PBE+D3 predicts that the As_Cd⁰ defect in SrCdZnAs₂ (P3m1) (supercell size: 45 atoms, reference: pure elements) (remark: doubtful: it includes the strain energy of another functional's geometry) has a formation enthalpy of 1.5 eV. r2SCAN gives In2Al8P5Sb2As3 (Cm) a mass density of 3.735 g/cm3, an avg. NN distance r_NN of 2.436 Å, a lattice constant a of 21.20 Å, a cell parameter along the b axis of 4.059 Å, a c-axis lattice parameter of 11.48 Å and a lattice angle β of the conventional cell of 105.8 °. PBEsol predicts that the (010) face of Sc₂TiSiO₇ (Cm) (d_slab = 8.7 Å) has a calculated E_g (direct) of 3.914 eV. r2SCAN gives the V_C⁰ defect in ZrNbC₂ (R3̄m) (periodic cell with 28 atoms) an average DOS within approximately ±0.4 eV of the Fermi level of 0.274 states/eV per atom. PBEsol gives the (100) face of SnSiO₄ (P4̄2₁m) (d_slab = 8.9 Å) an E_vac − E_VBM of 7.7 eV. PBEsol predicts that the S_Br defect (site 1 of 2) in Li₂BrCl (Imma) (1-in-8 replacement) has an energy of substitution of 2.8 eV. In experiments on AlN (wurtzite, P63mc), the electron affinity is 1.9 eV (298 K). r2SCAN predicts that the (112̄0) face of wurtzite aluminum nitride (d_slab = 9.3 Å) has an electron affinity χ of 2.5 eV. MACE-MPA-0 (machine-learned potential) gives the V_C⁰ defect in Hf₂Ti₂CN₃ (R3̄m) (supercell size: 32 atoms, reference: pure elements) a formation enthalpy of 1.7 eV. PBE gives Be₂ZnCdSe₃Te (Pmm2) (remark: doubtful) a harmonic average of the effective mass of holes over crystal directions of 0.532 m_e. PBEsol gives the (0001) face of Co₃Ru (P6₃/mmc) (d_slab = 8.0 Å) (remark: doubtful) a net spin moment of 1.2 Bohr magnetons per atom. PBE predicts that the (100) face of PtPdGeSi (Pmn2₁) (d_slab = 7.2 Å) has a surface formation energy of 1.2 J/m². PBE+D3(BJ) gives a free-standing 2D crystal of W₂MoS₅Te (Cm) (1 monolayer) a formation energy per atom of -0.7 eV/atom. RPBE predicts that the (11-20) surface of HgZnSSe (P3m1) (10.1 Å film) has a calculated band gap of 1.2 eV. PET-OMat-S (machine-learned potential) gives the (111) face of Mg₃Lu (Pm3̄m) (d_slab = 10.4 Å) a surface formation energy of 0.8 J/m². r2SCAN predicts that the Sn_Nb defect in TiNbRu₄Al₂ (R3̄m) (1-in-4 replacement) has a lattice constant a of 4.318 Å, a c-axis lattice parameter of 21.18 Å, a ⟨d⟩ from the doped site to its 8 NNs of 2.651 Å and a volume change per atom of 0.289 %. LDA gives the (110) face of ScAlN₂ (P4/mmm) (d_slab = 6.4 Å) an electron affinity χ of 2.5 eV. LDA gives orthorhombic NiGe (Pnma) an average DOS within approximately ±0.2 eV of the Fermi level of 0.279 states/eV per atom. Measurements on bulk BiSbSe2Te (tetradymite solid solution, R-3m) find a band gap of 0.3 eV (77 K, scanning tunneling spectroscopy). PBE+D3(BJ) gives a sheet of BiSbSe2Te (C2/m) (2 layers) a calculated E_g (direct) of 0.547 eV. PBEsol predicts that the V_Mo⁰ defect (site 1 of 2) in WMo₃N₄ (P3̄m1) (periodic cell with 32 atoms) (remark: doubtful: the average over energy may be far from the value at the Fermi level itself, and can even change the other way) has an average DOS within approximately ±0.4 eV of the Fermi level of 0.390 states/eV per atom. PBEsol gives the (101̄0) face of Hf₂CN (R3̄m) (d_slab = 5.5 Å) an average DOS within approximately ±0.2 eV of the Fermi level of 0.483 states/eV per atom. SevenNet-l3i5 (machine-learned potential) predicts that a neutral S interstitial in Nb4VS8 (P63/mmc) (26-atom cell, from the pure elements) has a formation enthalpy of 2.3 eV. r2SCAN predicts that rock-salt SnAs (Fm-3m) has an average DOS within approximately ±0.4 eV of the Fermi level of 0.334 states/eV per atom. PBE predicts that Pt₃Se₂Te₄ (Cm) has an average DOS within approximately ±0.4 eV of the Fermi level of 0.346 states/eV per atom. revPBE predicts that the (11-20) surface of Hf2N2S (P63/mmc) (3.6 Å film) has an electron affinity χ of 4.0 eV. PBE gives the (111) face of antifluorite diiridium phosphide (d_slab = 9.7 Å) an avg. NN distance r_NN of 2.397 Å, a slab thickness between the outermost nuclei of 7.870 Å and a shortest interatomic distance of 2.390 Å. HSE06@PBE gives a (010) thin film of InGaAlAs₃ (~10 Å thick ({100} of the parent tetragonal lattice), outermost As replaced by P) a calculated band gap of 1.5 eV. PBE predicts that the (101̄0) face of zinc germanium nitride (R3̄m) (d_slab = 3.5 Å) has a WF of 5.1 eV. PBEsol gives the (100) surface of Mo2SiGe (P21) (4.9 Å film) a WF of 4.3 eV. optB88-vdW gives Pd₄Ni₂Sn₂Ge (Pm) an average DOS within approximately ±0.4 eV of the Fermi level of 0.416 states/eV per atom. As measured, Pt (Fm-3m) has a mean surface energy of 2.28 J/m² (polycrystal). MEAM (force field) predicts that the (111) face of fcc platinum (d_slab = 6.8 Å) has a surface formation energy of 1.7 J/m². RPBE+D3 predicts that As substituting for S (site 2 of 3) in Na2Sr2CS (P-6) (1 in 6) has a calculated energy gap between occupied and unoccupied states of 0.000 eV. PBE+D3 predicts that the (112̄0) face of ZnSiPAs (R3m) (d_slab = 3.9 Å) (remark: doubtful: it includes the strain energy of another functional's geometry) has a surface formation energy of 0.6 J/m².